DFT results

| compound | space group | system | functional | remark | result | experimental value |
|---|---|---|---|---|---|---|
| Ti2Ag | #139 | - | AM05 | - | lowest optical phonon at the zone centre (negative if imaginary) 132.3 cm⁻¹ | - |
| ScSI | R-3m | - | PET-OMAD-S+D3(BJ) (machine-learned potential) | - | volume 25.0 Å³/atom | - |
| FrOsF6 | R-3m | - | MS-B86bl | - | volume 23.0 Å³/atom | - |
| BeTe (beryllium telluride) | #136 | uniaxially strained by +2% along [110], zero transverse strain | DFT-PBEsol | - | lowest optical phonon at the zone centre (negative if imaginary) 27.44 cm⁻¹; mean electronic relative permittivity 7.103; long-wavelength refractive index (mean over directions) 2.665 | unstrained BeTe (F-43m): refractive index = 2.65 (at 589 nm); unstrained BeTe (zinc blende, F-43m): electronic permittivity = 7 (298 K, infrared reflection) |
| In3Ga2As2Sb3 | #160 | - | DFT-PBEsol | without LO-TO splitting | highest zone-center phonon frequency 240 cm-1 | - |
| HgBr | I4/mmm | - | rev-vdW-DF2 | - | calculated smallest direct gap 2.291 eV | - |
| K2Se2P2TeS | P1 | - | DFT-PBEsol | - | hole mass (harmonic mean over directions) 1.109 m_e; shear modulus (Hill average) 4.18 GPa; Young's modulus (Hill average) 10.91 GPa; highest zone-centre vibration of the computed cell 555.4 cm⁻¹; Poisson's ratio (Hill average) 0.306; longitudinal speed of sound in a polycrystal 2.250 km/s | - |
| In2Br5Cl | #1 | - | HSE06+D3 | - | calculated band gap 3.95 eV | - |
| Sr2GeO4 (strontium orthogermanate) | #40 | (010) plane strained biaxially by -3%, remaining dimensions unchanged | DFT-r2SCAN | without LO-TO splitting | highest zone-center phonon frequency 780 cm-1 | - |
| Zr3IrZnNiAl3 | #174 | - | DFT-r2SCAN | - | resistivity from phonons at 300 K (in the basal plane) 115.1 μΩ cm; resistivity from phonons at 300 K (along c) 22.50 μΩ cm; electron-phonon coupling constant λ 0.267; electrons' mean free path at 300 K 6.754 nm | - |
| RbMgAgTe2 | #119 | - | QSGW | - | calculated band gap 3.08 eV | - |
| Ga3Al2P4Sb | #160 | - | r2SCANh | - | calculated band gap 0.80 eV | - |
| Fe2Co3Sn | #164 | - | vdW-DF-cx | - | net magnetic moment 1.67 μB/atom | - |
| Ti2MoCu | #225 | - | DFT (LDA) | - | volume 14.1 Å³/atom | - |
| ZrS2 (zirconium disulphide) | #186 | +1.2% uniaxial deformation along [0001] | DD-r2SCANH | - | calculated smallest direct gap 2.645 eV | - |
| tetradymite-type Bi2Te2Se | R-3m | - | r2SCAN+D3(BJ) | - | volume 32.9 Å³/atom | - |
| CsGeTeS2 | #1 | - | DFT (LDA) | doubtful: it includes the strain energy of another functional's geometry | formation energy -0.60 eV/atom | - |
| chalcopyrite zinc tin diphosphide | #122 | +1.6% uniaxial deformation along [001] | DFT-HSE06 | - | lowest optical phonon at the zone centre (negative if imaginary) 86.93 cm⁻¹ | - |
| CsK3Au2Sb2 | Pm | on the lattice of CsK3Au2As2 | DFT-HSE06 | - | calculated band gap 1.51 eV | - |
| CuC2N3 (copper(I) dicyanamide) | #63 | -1% (010) biaxial strain | HISS | - | calculated band gap 4.43 eV | - |
| Ba2InRh3O8 | R3m | - | mBEEF | - | formation energy -1.72 eV/atom | - |
| Cd3ZnSe4 | #38 | +2.4% shear deformation between [010] and [100] | DFT-r2SCAN | - | calculated smallest direct gap 1.073 eV | - |
| ZrAu2Al | #71 | - | r2SCAN-L | - | calculated band gap 0.00 eV | - |
| CsLiMnTe2 | #119 | - | r2SCAN+rVV10 | not the ground state | net magnetic moment 1.00 μB/atom | - |
| V4Au | #87 | - | optB86b-vdW | - | density of states within about 0.2 eV of the Fermi level 1.131 states/eV per atom | - |
| rock-salt titanium(IV) carbide | #225 | +1% uniaxial deformation along [110] | DFT (LDA) | - | volume 9.7 Å³/atom | unstrained TiC (Fm-3m): volume = 10.13 Å³/atom (diffraction) |
| RuRhNiAl3 | #99 | - | DFT-r2SCAN | - | resistivity times mean free path, ρλ (along c) 27.91 10⁻¹⁶ Ω m² | - |
| AuIn3Sb2Te2 | P-4m2 | - | SevenNet-0 (machine-learned potential) | without LO-TO splitting | highest zone-center phonon frequency 156 cm-1 | - |
| zinc-blende magnesium selenide | #216 | - | DFT-r2SCAN | - | volume 26.2 Å³/atom | - |
| Al5P2AsN2 | #119 | - | DFT-r2SCAN | - | formation energy -0.82 eV/atom | - |
| ScZrZn2 | #123 | - | optB86b-vdW | - | density of states within about 0.2 eV of the Fermi level 0.933 states/eV per atom; mean Fermi velocity 2.269 10⁵ m/s | - |
| Zr2SSeTe2 | P3m1 | +1.6% uniaxial strain along [11-20], other dimensions held | rVV10 | - | lowest optical phonon at the zone centre (negative if imaginary) 18.31 cm⁻¹ | - |